Calculated properties

Compound, Method, Average volume per atom [A^3/atom], observed
ilmenite-type sodium bismuthate, SevenNet-0 (machine-learned potential), 15.1, volume 14.30 Å³/atom (diffraction)